Computed values

compound	symmetry	system	functional	result	experiment
B3 aluminum arsenide	-	-	PBEsol	a-axis lattice constant 5.681 Å; crystal density 3.691 g/cm3; ⟨d_NN⟩ 2.460 Å; mean nearest-neighbour (NN) distance of arsenic for a coordination number of 4 2.460 Å	a = 5.66 Å (zincblende, 291 K), density = 3.76 g/cm³ (zincblende, calculated from lattice parameter)
marcasite-type iron diselenide	-	-	PBEsol	a-axis lattice constant 4.725 Å; length of lattice vector b 5.694 Å; lattice constant c 3.549 Å; crystal density 7.436 g/cm3; ⟨d_NN⟩ 2.330 Å; d_min(Fe–first shell) 2.330 Å	a = 4.8, b = 5.782, c = 3.583 Å (diffraction, on the paper's own axes), density = 7.134 g/cm³ (ferroselite, 298 K, X-ray cell volume)
BaAlGeH	P3m1	-2% biaxial strain in the (0001) plane	PBEsol	a-axis lattice constant 4.243 Å; lattice constant c 5.188 Å; crystal density 4.885 g/cm3; ⟨d_NN⟩ 2.127 Å; d_min(Ge–first shell) 2.491 Å; distance from Ge to its farthest first-shell neighbor 2.491 Å	unstrained BaAlGeH (P3m1): a = 4.344 Å (295 K, powder X-ray diffraction)
heazlewoodite (nickel subsulfide)	-	-	PBEsol	a-axis lattice constant 5.634 Å; lattice constant c 7.006 Å; crystal density 6.214 g/cm3; ⟨d_NN⟩ 2.216 Å	a = 5.741, c = 7.139 Å (heazlewoodite), density = 5.82 g/cm³ (heazlewoodite, directly measured, natural mineral)